Computed values

ordered CdIn1.5Al0.5O4 [R-3m] was studied in PBEsol, where its calculated VBM–CBM gap equals 1.2 eV. InAsCrO6 [P312] was studied in PBEsol, where its calculated VBM–CBM gap equals 0.0 eV. Experiment gives bulk PtAl (cubic chiral B20 (FeSi type), P213) a band gap of 0 eV (metallic, no gap). The (110) facet of beta-PtAl (19.7 Å film) was studied in WC, where its calculated VBM–CBM gap equals 0.0 eV. In experiments on SnO (P4/nmm), the optical gap is 4.2 eV (nanostructure, 1 layer, electron energy-loss onset). Within HSE06@PBE, a sheet of SnO [Pmn21] (4 layers) is found to have a calculated VBM–CBM gap of 2.3 eV. Within HSE06@PBE, the (100) facet of HgZn2S2Se [Imm2] (7.9 Å film) is found to have a calculated VBM–CBM gap of 2.6 eV. A (110) film of AlN (about 11 Å thick, with In for the outermost Al) was studied in HSE06@PBE, where its calculated VBM–CBM gap equals 1.4 eV. A sheet of HfSSe [Cm] (2 layers) was studied in PBE0@PBE, where its calculated VBM–CBM gap equals 2.3 eV. The (11-20) facet of Mg2PCl [P3m1] (4.0 Å film) was studied in HSE06@PBE, where its calculated VBM–CBM gap equals 2.6 eV. ordered Mg0.25Cd0.75O [Amm2] was studied in PBE0@PBE, where its calculated VBM–CBM gap equals 2.3 eV. In experiments on bulk SrTe (Fm-3m), the smallest direct gap is 3.6 eV (optical spectroscopy). The (110) facet of rock-salt SrTe (11.7 Å film) was studied in HSEsol, where its calculated VBM–CBM gap equals 2.1 eV. When Ga0.8Al0.2As (alloy, F-43m) is measured, the band gap is 1.76 eV (film, low temperature, -400 mV bias, photocurrent onset). Within HSE06@PBE, the (010) facet of ordered Ga0.8Al0.2As [Cm] (6.0 Å film) is found to have a calculated VBM–CBM gap of 0.8 eV. Within HSE06, zinc indium aluminum sulfide (ZnInAlS4) [R3m] is found to have a calculated VBM–CBM gap of 2.3 eV. Within PBE, ordered In2.5Al0.5N2P [Cm] is found to have a calculated VBM–CBM gap of 0.0 eV. Al4TaNb3O16 [Immm] was studied in mBJ, where its calculated VBM–CBM gap equals 2.5 eV. Measurements on bulk GeO2 (hexagonal, quartz type, P3121) find a band gap of 6.6 eV. The (0001) surface of alpha-quartz GeO2 [P3221] (7.6 Å film) was studied in HSE06@PBE, where its calculated VBM–CBM gap equals 4.6 eV. A thin (11-20)-oriented layer of thallium bismuth telluride (TlBiTe2) (about 11 Å thick, with Sb for the outermost Bi) was studied in PBEsol, where its calculated VBM–CBM gap equals 0.0 eV.